Calculated properties

* monoclinic Mg2PbSnTe4 (P2/m, monoclinic): HSE06 hybrid DFT calculated E_g (direct) 0.284 eV
* rock-salt KBr, -3% uniaxial strain along [111]: GGA-PBEsol cell volume per atom 35 Å3/atom [expt.: unstrained KBr (Fm-3m): volume = 35.94 Å³/atom (diffraction)]
* rhombohedral Al6BP7 (R3m, rhombohedral): r2SCAN meta-GGA enthalpy of formation -0.6 eV atom⁻¹
* BaCaZr2O6 (P4/mmm), on the lattice of BaCaTi2O6: HSE06 hybrid DFT calculated E_gap 5.1 eV
* tetragonal Y2CuAl (P4/mmm, tetragonal): PET-OMat-S (machine-learned potential) enthalpy of formation -0.3 eV atom⁻¹
* trigonal NaLiSc2S4 (P3m1, trigonal), -4.5% biaxial strain in the (0001) plane: MS2 calculated E_g (direct) 2.488 eV
* Zr3Fe2Rh (P4/mmm): r2SCAN meta-GGA N(E) within ~0.2 eV of E_F 0.712 states/eV per atom, electron spin polarization in an energy window around E_F -9.20 %, largest single-site spin moment (m_max) 1.978 Bohr magnetons
* orthorhombic GeNiSi (Pnma, orthorhombic): TASK N(E) within ~0.4 eV of E_F 0.282 states/eV per atom